RuAl2 (space group I4/mmm) was studied in DFT-PBE, where its cell volume per atom equals 14.0 Å3/atom.
Within DFT (r2SCAN), a sheet of IrO2 (+0.5% biaxial strain in its plane) is found to have a WF of 6.67 eV.
ordered In0.5Ga0.25Al0.25O (space group P-31m) was studied in DFT-PBEsol, where its ρ_calc equals 6.628 g/cc, its mean distance to the closest neighbouring atom equals 2.024 Å, its lattice parameter a equals 5.108 Å and its c lattice constant equals 12.98 Å.
Ag4Sn (space group Ccce) was studied in DFT-PBEsol, where its density of states within about 0.2 eV of the Fermi energy equals 0.388 states/eV per atom.
ordered Ge0.375Si0.625 (space group P3m1) was studied in DFT-PBE, where its calculated energy gap equals 0.29 eV.
Within DFT (r2SCAN), Ga6N5P (space group P3m1) is found to have a density of states within about 0.4 eV of the Fermi energy of 0.038 states/eV per atom.
LuInO3 (space group C2/m) was studied in HSE03, where its calculated energy gap equals 3.83 eV.
Within DFT (r2SCAN), ordered BeTe0.25Se1.75 (space group F-43m) is found to have a formation energy per atom of -0.35 eV atom⁻¹.
Within r2SCAN+D3(BJ), Al2B2N3P (space group P3m1) is found to have a density of states within about 0.2 eV of the Fermi energy of 0.053 states/eV per atom.
Au2ClBr (space group I41md) (-1.2% biaxial strain in the (001) plane) was studied in SevenNet-0+D3(BJ) (machine-learned potential), where its strain energy equals 0.643 meV per atom and its average in-plane stress (σxx + σyy)/2 (tensile > 0) equals -0.352 GPa.
Within DFT-PBE, SnSi2O6 (space group C222) is found to have a formation energy per atom of -2.10 eV atom⁻¹.
Within DFT (LDA), NiPt (space group R-3m) (+1% biaxial strain in the (0001) plane) is found to have a net spin moment of 0.49 μB per atom. Experimentally, unstrained Ni0.5Pt0.5 (alloy, Fm-3m) has a saturation moment per atom of 0.22 μB (average moment per atom).
GeCO4 (space group Cc) was studied in DFT-PBE, where its cell volume per atom equals 12.6 Å3/atom.
TaZrSe4 (space group P2/m) was studied in PBE+D3(BJ), where its average nearest-neighbor distance at the 6-coordinate Zr site equals 2.667 Å.
BiInSe2Te (space group R3m) was studied in DFT-PBEsol, where its directionally averaged hole effective mass (harmonic mean) equals 0.409 m_e.
β-Sn (space group I41/amd) (-0.8% uniaxial strain along [110]) was studied in DFT-PBEsol, where its density of states within about 0.2 eV of the Fermi energy equals 0.467 states/eV per atom, its mean Fermi velocity ⟨vF⟩ equals 13.02 10⁵ m/s, its strain energy equals 0.416 meV per atom and its uniaxial tensile stress (negative in compression) equals -0.626 GPa.
FeNiSn2 (space group P6/mmm) (at 6 GPa) was studied in DFT-PBEsol, where its calculated energy gap equals 0.00 eV.
monoclinic K2SnCl6 was studied in DFT (r2SCAN), where its calculated energy gap equals 3.40 eV.
Within PET-OMat-S (machine-learned potential), Mg2AlVO6 (space group Cc) is found to have a modulus of rigidity (Hill average) of 48.80 GPa, a Young's modulus (Voigt–Reuss–Hill average) of 126.6 GPa, a Poisson's ratio (Hill) of 0.297, a polycrystalline longitudinal sound velocity of 7.347 km/s, a transverse sound velocity vt of the polycrystalline aggregate of 3.945 km/s and a θD^el of 576.3 K.
siderite (FeCO3) (on the lattice of MgCO3) was studied in DFT-PBEsol, where its net spin moment equals 0.80 μB per atom.
ordered In0.5Ga0.5P (space group P3m1) (+0.8% biaxial strain in the (0001) plane) was studied in PW91, where its cell volume per atom equals 24.3 Å3/atom.
ZrS2 (space group Fm-3m) was studied in LDA (VWN) (remark: doubtful), where its density of states within about 0.2 eV of the Fermi energy equals 0.219 states/eV per atom.
Within DFT-PBEsol, YAl3N4 (space group Pm) is found to have a formation energy per atom of -1.40 eV atom⁻¹.
Within DFT-PBEsol, ordered Rb0.5Li0.5TaO3 (space group R32) is found to have an electron band mass of 0.46 m_e.